First-principles data

[r²SCAN+rVV10] triclinic CsLiBe₂I₆ (P1, #1): V/N = 35.3 Å³ per atom
[LDA] PtPaSe (P4/nmm): V/N = 20.5 Å³ per atom
[r²SCAN] monoclinic Cu₂Ta₃NbO₁₁ (Cc, #9): V/N = 12.3 Å³ per atom
[r²SCAN+rVV10] PtTe (R-3m): V/N = 22.9 Å³ per atom [measured: volume 22.65 Å³/atom (diffraction)]
[r²SCAN+D4] trigonal Hg₇Ge₅F₁₈ (P321, #150): V/N = 16.9 Å³ per atom
[HSE06] PrDyBiO4Cl (P4mm): V/N = 17.6 Å³ per atom
[vdW-DF-cx] MgSn2As2 (R-3m): V/N = 23.8 Å³ per atom
[r²SCAN+rVV10] hexagonal TaC (P6₃/mmc, #194): V/N = 11.0 Å³ per atom [measured: TaC (Fm-3m): volume 11.04 Å³/atom (diffraction)]
[r²SCAN+rVV10] monoclinic TlSb₃S₅ (P2₁/c, #14): V/N = 25.8 Å³ per atom [measured: volume 25.59 Å³/atom (diffraction)]
[r²SCAN] HfBi (P213): V/N = 23.9 Å³ per atom
[r²SCAN] orthorhombic Ti₆AlC₄ (Cmcm, #63): V/N = 12.1 Å³ per atom
[HSE06] orthorhombic SiC (Pbam, #55): V/N = 10.5 Å³ per atom [measured: SiC (R3m): volume 10.35 Å³/atom (diffraction)]
[r²SCAN] alpha-Y₂TiO₅: V/N = 13.4 Å³ per atom
[r²SCAN+U] rhombohedral LiFeTi₂O₆ (R3, #146): V/N = 10.1 Å³ per atom
[r²SCAN+U] PbBiFeTiO6 (R3): V/N = 12.5 Å³ per atom
[r²SCAN] Sc2B3O (R-3m): V/N = 10.6 Å³ per atom
[r²SCAN] tetragonal BaRh₂B₂ (I4/mmm, #139): V/N = 17.5 Å³ per atom [measured: volume 17.24 Å³/atom (diffraction)]
[r²SCAN] cubic LiSr₄B₃P₆ (Im3̄m, #229): V/N = 24.9 Å³ per atom
[r²SCAN] cubic Be₄SeO₇ (F4̄3m, #216): V/N = 8.4 Å³ per atom
[r²SCAN] hexagonal YZrPd₆ (P6₃/mmc, #194): V/N = 16.6 Å³ per atom
[r²SCAN] tetragonal ScRh₂In (P4/mmm, #123): V/N = 16.3 Å³ per atom
[r²SCAN+U] monoclinic KNa₂CaFe₂(PO₄)₃ (C2/c, #15): V/N = 12.6 Å³ per atom
[r²SCAN+rVV10] tetragonal Li₂Nb₂Rh₂TlIn (P4̄m2, #115): V/N = 15.7 Å³ per atom
[HSE06] MgBeMn2Al4Mo3O16 (P3m1): V/N = 10.1 Å³ per atom